Simulation summary

- ZrW2 (Fd-3m): PBEsol unit cell dimension a 7.579 Å, crystallographic density D_x 14.01 g/cm³, average nearest-neighbor distance 2.834 Å, min. W–1NN distance 2.679 Å, d_max from W to its first coordination shell 2.679 Å; vs measured: a = 7.615 Å (C15 Cu2Mg type), density = 14.31 g/cm³ (Cu2Mg type)
- fluorite-type Ga2Pt (Fm-3m): PBEsol unit cell dimension a 5.920 Å, crystallographic density D_x 10.71 g/cm³, average nearest-neighbor distance 2.564 Å; vs measured: a = 5.92 Å (fluorite, 298 K)
- NaHF2 (R-3m), at 6 GPa: PBEsol unit cell dimension a 3.230 Å, length of lattice vector c 13.77 Å, crystallographic density D_x 2.483 g/cm³, average nearest-neighbor distance 1.398 Å, min. Na–1NN distance 2.198 Å, d_max from Na to its first coordination shell 2.198 Å; vs measured: NaHF2 (R-3m) at ambient pressure: a = 3.468, c = 13.76 Å (298 K, X-ray powder diffraction with a tungsten internal standard), density = 2.14 g/cm³
- ZrTaC2 (P4/mmm): PBEsol unit cell dimension a 3.219 Å, length of lattice vector c 4.526 Å, crystallographic density D_x 10.49 g/cm³, average nearest-neighbor distance 2.263 Å
- famatinite (Cu3SbS4), at 12 GPa: PBEsol unit cell dimension a 5.145 Å, length of lattice vector c 10.23 Å, crystallographic density D_x 5.402 g/cm³, average nearest-neighbor distance 2.202 Å, min. S–1NN distance 2.176 Å, d_max from S to its first coordination shell 2.380 Å; vs measured: Cu3SbS4 (famatinite, I-42m) at ambient pressure: density = 4.635 g/cm³ (300 K); Cu3SbS4 (tetragonal famatinite, I-42m) at ambient pressure: a = 5.384, c = 10.762 Å (ceramic, 300 K, powder XRD)
- cubic ZnS, at 3 GPa: PBEsol unit cell dimension a 5.297 Å, crystallographic density D_x 4.355 g/cm³, average nearest-neighbor distance 2.294 Å, min. S–1NN distance 2.294 Å, d_max from S to its first coordination shell 2.294 Å, volumetric change -3.432 %; vs measured: ZnS (sphalerite, F-43m) at ambient pressure: a = 5.423 Å (contains 0.16 wt% Fe); ZnS (α, cubic, F-43m) at ambient pressure: density = 4.09 g/cm³ (293 K)
- alpha-Ta2C (P-3m1), at 3 GPa: PBEsol unit cell dimension a 3.086 Å, length of lattice vector c 4.905 Å, crystallographic density D_x 15.35 g/cm³, average nearest-neighbor distance 2.173 Å, min. C–1NN distance 2.173 Å, d_max from C to its first coordination shell 2.173 Å; vs measured: Ta2C (Mo2C type, pseudohexagonal, P-3m1) at ambient pressure: a = 3.104, c = 4.941 Å; Ta2C (P-3m1) at ambient pressure: density = 15.1 g/cm³ (298 K)
- ZnCu2Ni (P4/mmm): PBEsol unit cell dimension a 3.541 Å, length of lattice vector c 3.647 Å, crystallographic density D_x 9.119 g/cm³, average nearest-neighbor distance 2.504 Å; vs measured: a = 3.635, c = 3.635 Å (diffraction)